Calculated properties

| Formula | Symmetry | System | Functional | Remark | Result | experiment |
|---|---|---|---|---|---|---|
| MoTaS2Se2 | P3m1 | As dopant on a S site (next to 3 Ta), 1 out of 8 | DFT-PBE | - | density of electronic states g(E) within roughly 0.4 eV on either side of the Fermi level 0.370 states/eV per atom | - |
| Cd4SSe3 | Cm | Te dopant on a Se site (site 1 of 3), 1 out of 12 | DFT-PBEsol | - | a 15.79 Å; cell parameter along the b axis 4.274 Å; c 7.404 Å; doped-site bond distance d_avg, averaged over the 4 nearest neighbours 2.758 Å; ΔV_atom/V_atom 1.274 % | - |
| iron(III) oxide | R-3c | (0001) surface plane, slab thickness = 8.9 Å | DFT-PBE | - | largest single-site spin moment (m_max) 3.520 μ_B | - |
| tellurium | - | thin (0001)-oriented layer, thickness: approx. 14 Å | DFT-PBEsol | - | a 4.319 Å; cell parameter along the b axis 7.481 Å; mean NN distance 2.854 Å | - |
| HfSnS4 | P-3m1 | neutral antisite S on the Sn sublattice, 24-atom supercell, referenced to the pure elements | DFT-PBE | doubtful: it includes the strain energy of another functional's geometry | energy of formation 2.48 eV | - |
| Na9Cd2Ag16 | Cmmm | short dopant–dopant distance | DFT-r2SCAN | doubtful | defect pairing energy (negative when pairing is favourable) 0.021 eV | - |
| MgCdSn2O6 | R3 | neutral Sn vacancy defect (site 2 of 2), 40-atom supercell, referenced to the pure elements | DFT-PBE | - | energy of formation 10.10 eV | - |
| half-Heusler MnPtSb | - | - | r2SCAN+rVV10 | - | net magnetic moment μ 1.39 μB/atom | net moment 1.37 μB/atom (at 2 K, by SQUID magnetometry, on a single crystal) |
| Si2GeSn | R3m | Bi substituting for Sn, 1 in 7 | DFT-PBE | - | density of electronic states g(E) within roughly 0.4 eV on either side of the Fermi level 0.185 states/eV per atom | - |
| Sc2InGaO6 | R3 | Cd dopant on a Ga site, 1 out of 4 | DFT-PBEsol | - | a 5.338 Å; c 14.13 Å; doped-site bond distance d_avg, averaged over the 6 nearest neighbours 2.236 Å; ΔV_atom/V_atom 2.412 % | - |
| ZnCdGeSiO6 | R3 | Al dopant on a Si site, 1 out of 4 | DFT-PBEsol | - | total magnetization of the cell 1 μ_B; largest single-site spin moment (m_max) 0.075 μ_B | - |
| ε-Cu3Sn | Pmmn | (100) surface plane, slab thickness = 4.3 Å | DFT-PBE | doubtful: it includes the strain energy of another functional's geometry | surface formation energy 1.00 J/m2 | - |
| titanium trichloride | - | Pb dopant on a Ti site in a sheet, 1 out of 8 | AM05 | - | calculated maximum gap around the Fermi energy 1.734 eV; calculated gap between the highest occupied and lowest unoccupied levels 0.000 eV | - |
| VW2Ta3C6 | P-6 | - | PET-OMAD-S (machine-learned potential) | - | single-crystal elastic constant C44 146.0 GPa; maximum phonon frequency at Γ (simulation cell) 806.7 cm⁻¹; Poisson's ratio (Hill) 0.287; longitudinal wave speed cL in a polycrystal 5.992 km s⁻¹; polycrystalline shear wave velocity 3.276 km s⁻¹; Debye temperature from elastic wave velocities 486.6 K | - |
| Hg2SeTe | Pmc21 | (110) surface, 3.9 Å film | HSEsol | - | calculated Eg 1.56 eV | - |
| AgBiAsI | R3m | (11-20) surface, 10.4 Å film | DFT-PBEsol | doubtful: the cells may differ in a second way, such as a distortion that only some of them made, so their differences needn't come from the stated change | conduction band minimum below the vacuum level 4.43 eV | - |
| SnSi2Ge3 | Imm2 | (010) surface plane, H-capped slab of thickness 6.1 Å | HSEsol | - | calculated Eg 1.57 eV | - |
| Nb2Cr2CN | P4mm | (110) surface plane, slab thickness = 6.4 Å | DFT-r2SCAN | doubtful | surface formation energy 2.07 J/m2 | - |
| WMoN2 | P3m1 | Sb dopant on a W site (site 2 of 2), 1 out of 8 | DFT-PBE | doubtful | substitution energy E_sub 4.59 eV | - |
| HfZrO4 | P21/m | (001) surface, 21.4 Å film | HSE06@PBE | doubtful: the cells may differ in a second way, such as a distortion that only some of them made, so their differences needn't come from the stated change | VBM depth below vacuum 6.92 eV | - |
| Na2CdCl4 | Pbam | (010) surface plane, slab thickness = 11.8 Å | DFT-PBEsol | - | mean NN distance 2.624 Å; extent of the slab's atomic coordinates along the surface normal 10.67 Å; minimum distance between any two atoms 2.522 Å | - |
| layered hexagonal aluminum nitride | P63/mmc | (11-20) surface plane, slab thickness = 6.6 Å | DFT (LDA) | - | VBM depth below vacuum 5.13 eV | AlN (P63mc): ionisation energy 9.5 eV (air-exposed epitaxial film, unchanged after sputter and anneal, synchrotron ARUPS) |
| BiSb3Te6 | - | neutral Sb vacancy (site 2 of 3) in a sheet, 20-atom cell | DFT (LDA) | - | out-of-plane distance between the outermost atoms 7.356 Å; mean outward NN displacement Δr around the defect -0.178 Å; largest host-atom relaxation distance 0.361 Å | - |
| Y2VPO8 | I-4m2 | - | DFT-r2SCAN | - | volume 12.7 A^3/atom | - |